Within HSE06@PBE, the (112̄0) surface plane of wurtzite MgO (9.9 Å slab) is found to have an E_vac − E_VBM of 7.00 eV. Experiment gives MgO (Fm-3m) an ionisation energy of 6.7 eV (MIES).
Bi4SnGe3O14 (R-3m) was studied in DFT-PBE, where its formation enthalpy equals -1.44 eV/atom.
Within DFT (LDA), hcp Al (P63/mmc) is found to have a density of electronic states g(E) within roughly 0.4 eV on either side of the Fermi level of 0.404 states/eV per atom.
Within LAK, Se substituting for Bi (next to 3 Ga and 1 In) in ordered In₀.₅Ga₀.₅Bi (No. 160) (7.14% Se doping) is found to have a density of electronic states g(E) within roughly 0.4 eV on either side of the Fermi level of 0.127 states/eV per atom.
In substituting for Sn in SnCu₃ (No. 194) (substitution level 1/6) was studied in PBE+D3(BJ), where its density of electronic states g(E) within roughly 0.4 eV on either side of the Fermi level equals 0.272 states/eV per atom.
A two-dimensional crystal of GeSb₂Te₄ (No. 160) (layer number N = 1) was studied in rev-vdW-DF2, where its formation enthalpy equals -0.06 eV/atom.
Within HSE06@PBE, the (100) surface plane of Li₃PS₄ (No. 121) (8.4 Å slab) is found to have an E_vac − E_VBM of 6.47 eV.
Within DFT (LDA), the (100) surface plane of Pb₄AuRh (No. 97) (10.7 Å slab) is found to have an E_vac − EF of 3.95 eV.
A neutral vacant O site (4-fold site) in NbYO₄ (No. 13) (supercell size: 24 atoms) was studied in HSE06@PBE, where its theoretical max. energy gap near EF equals 3.123 eV and its theoretical gap between the highest occupied and lowest unoccupied levels equals 1.903 eV. When undoped NbYO4 (monoclinic fergusonite, C2/c) is measured, the band gap is 4.55 eV (powder, UV-vis diffuse reflectance).
A neutral vacant Cu site (9-fold site) in cuprostibite (Cu₂Sb) (Sb-rich limit, 24-atom supercell) was studied in PBE+D3(BJ) (remark: doubtful: it includes the strain energy of another functional's geometry), where its formation energy equals 0.42 eV.
Sn₂Mn₃Ta₃ (No. 187) was studied in PET-OMat-S (machine-learned potential), where its C44 equals 29.95 GPa, its highest phonon frequency at q = 0 for the cell used in the calculation equals 203.9 1/cm, its Hill-averaged Poisson ratio equals 0.347, its isotropic aggregate VP equals 3.864 km/s, its transverse acoustic velocity vT in polycrystalline form equals 1.871 km/s and its Debye temperature derived from elastic moduli equals 241.8 K.
A neutral Ta-on-Nb antisite in ordered KTa₀.₅Nb₀.₅O₃ (No. 225) (supercell size: 40 atoms) was studied in DFT-PBEsol, where its theoretical max. energy gap near EF equals 1.807 eV and its theoretical gap between the highest occupied and lowest unoccupied levels equals 1.807 eV. As measured, undoped KTa0.5Nb0.5O3 (alloy) has a band gap of 3.6 eV.
Within DFT-PBE, I substituting for S in a sheet of GaS (substitution level 1/18) is found to have a unit cell dimension a of 3.691 Å, a distance between the outermost atomic planes of 4.958 Å, an avg. dopant–NN distance (3 neighbors) of 2.826 Å and a relative variation of the area per atom of 2.527 %.
Within DFT-PBE, the (110) surface plane of Heusler AlAu₂Mn (9.0 Å slab) is found to have a γ_surf of 0.97 J/m2.
The (110) surface plane of TaTe₄ (No. 124) (9.2 Å slab) was studied in DFT-r2SCAN, where its theoretical E_gap equals 0.00 eV. When bulk TaTe4 (P4/mcc) is measured, the band gap is 0 eV (metallic, no gap).
Within DFT-PBE, Al6Sb4AsP (C222) is found to have an avg. distance from As to its 4 NNs of 2.549 Å.